With PBEsol, we obtain for Ti2TaNbSi8 (Cm) (+0.5% uniaxial deformation along [001]) an a of 7.044 Å, a lattice parameter b of 7.153 Å, a c-axis lattice parameter of 7.036 Å, a mass density of 5.753 g/cc, a mean NN distance of 2.502 Å and a shortest Si–neighbor distance in the first coordination shell of 2.411 Å.

With PBE+U, we obtain for NaBaTiBiO6 (F-43m) (remark: doubtful) a harmonic average of the effective mass of holes over crystal directions of 1.318 m_0.

Calculations on MnFe4Co3 (Cmm2) with r²SCAN (remark: doubtful: it includes the strain energy of another functional's geometry) yield a formation energy from the elements of -0.1 eV atom⁻¹.

Calculations on InAl7N8 (P4/mmm) (ε_biax = +2% in the (001) plane) with PBEsol yield a computed direct band gap of 3.104 eV.

Calculations on GaAlB2N4 (Amm2) with PBEsol yield a polycrystalline longitudinal sound velocity of 10.71 km/s, a shear sound speed (polycrystalline) of 6.377 km/s and a θ_D from the mean sound velocity of 1042 K.

Calculations on TiO2 (Fd-3m) with TPSS yield a computed direct band gap of 3.481 eV. In the lab, TiO2 (anatase, I41/amd) shows a smallest direct gap of 3.98 eV (experiment quoted from earlier work).

Calculations on corundum-type indium oxide (R-3c) with r²SCAN (remark: without LO-TO splitting) yield an ω_max(Γ) of 611 cm^-1. When it is measured, the highest zone-centre phonon is 590 cm⁻¹ (the highest Raman-active mode, of Eg symmetry, at room temperature, by Raman scattering, on a powder).

With PBEsol, we obtain for NdS (Fm-3m) (+2% biaxial strain in the (001) plane, other dimensions held) a D(E) averaged from about 0.2 eV below to about 0.2 eV above E_F of 7.383 states/eV per atom, an avg. Fermi velocity v_F of 0.363 10⁵ m/s, a spin polarization around the Fermi energy of 96.35 % and a maximum local spin moment of 3.466 Bohr magnetons.

Calculations on Mg6ZnO7 (R-3m) (ε_biax = +0.5% in the (11-20) plane) with PBE yield an average electron effective mass of 0.42 m_0.

Calculations on MgSnSi2O7 (C2) with MACE-MPA-0 (machine-learned potential) yield a bulk modulus B of 150 GPa.

Calculations on W4MoN5 (Amm2) (+1% uniaxial deformation along [010]) with CHGNet 0.3.0 (machine-learned potential) yield a total energy per atom referenced to zero strain of 0.698 meV atom⁻¹ and a stress along the uniaxial loading direction (positive for tension) of 2.219 GPa.

With SevenNet-0 (machine-learned potential), we obtain for Zn2InAl3O8 (Cm) (ε_biax = -3% in the (010) plane) a volume of 11 Å^3/atom.